DFT results

crystal & symmetry & system & functional & remark & net magnetic moment μ [μB per atom] & experiment \\
\hline
FePt2Ni & Pmmm & -1.2% uniaxial strain along [001] & PBEsol & - & 1.01 & - \\
Cd3FeC4O12 & P-1 & - & PBE+U & - & 0.20 & - \\
CrBi$_2$S$_2$Te$_2$ & - & 2D sheet, biaxial in-plane strain ε = +4.5% & PBE & - & 0.57 & - \\
TaMnH & Amm2 & - & PBEsol & - & 0.45 & - \\
Fe$_3$Co$_8$Pd & P2/m & ε$_{biax}$ = +2% in the (010) plane & PBEsol & - & 1.74 & - \\
CrTaO2S2 & Cmmm & on the lattice of CrVO2S2 & PBE & - & 0.46 & - \\
TiMoN$_2$ & P3m1 & - & r²SCAN & - & 0.07 & - \\
W$_2$TiVO$_8$ & Immm & ε$_{biax}$ = -2.4% in the (001) plane & HSE06 & not the ground state & 0.25 & - \\
Mn$_6$FeO$_8$ & C2/m & - & PBE+U & - & 1.34 & - \\
TaVO4 & P2/m & - & PBEsol+U & not the ground state & 0.00 & - \\
FeTa2O6 & P42/mnm & - & PBE+U & - & 0.44 & - \\
CaV2P2O10 & Fdd2 & - & PBE+U & - & 0.13 & - \\
Rb$_3$VO$_3$F$_2$ & Fmm2 & - & PBE+U & - & 0.00 & - \\
L10 FeNi & P4/mmm & at 10 GPa & WC & - & 1.57 & Fe0.5Ni0.5 (alloy, Fm-3m) at ambient pressure: saturation moment per atom 1.65 μB (magnetisation) \\
CoAg & P-6m2 & ε_[11-20] = -1%, uniaxial & WC & - & 0.88 & - \\
Sb$_2$RuCoO$_6$ & P4mm & - & LDA+U & - & 0.34 & - \\
Cu$_6$Ti$_2$CrF$_{18}$ & P-3m1 & - & PBE+U & - & 0.15 & - \\
RbFe$_2$S$_3$ & Cmcm & +1.6% strain along [100], no Poisson relaxation & r²SCAN & - & 0.83 & - \\
Na4Ag2Co3O6 & C2/c & - & PBE+U & - & 0.20 & - \\
Ba$_2$FeWO$_6$ & I4/mmm & - & r²SCAN & - & 0.00 & - \\
MgCoO$_2$ & R-3m & - & LDA & - & 0.75 & - \\
Cs$_2$RbFeF$_6$ & Fm-3m & - & PBE+U & - & 0.50 & - \\
L12 Fe3Pd & Pm-3m & - & PBEsol & - & 2.09 & - \\
NiPS$_3$ & C2/m & - & LDA & - & 0.00 & - \\
Co$_3$Pd & P-3m1 & - & LDA & - & 1.31 & - \\
VSnSSe$_3$ & P3m1 & - & TPSS & - & 0.18 & - \\
RuCo3Ag2 & Pmmm & on the lattice of RuCo3Ni2 & LDA & - & 0.77 & - \\
Sr$_2$Zn$_2$MnF$_{12}$ & P-1 & - & PBE+U & - & 0.18 & - \\
RuNbO$_4$ & Cmmm & +2.4% (100) biaxial strain, out-of-plane dimension fixed & PBE & - & 0.18 & - \\
CsCl-type TmCd & Pm-3m & - & PBEsol & - & 0.64 & - \\
Fe$_4$Co$_3$Pt & P4/mmm & - & LAK & - & 2.23 & - \\
Ba$_5$Ni$_2$V$_3$O$_{14}$ & P-3m1 & - & PBE+U & - & 0.21 & - \\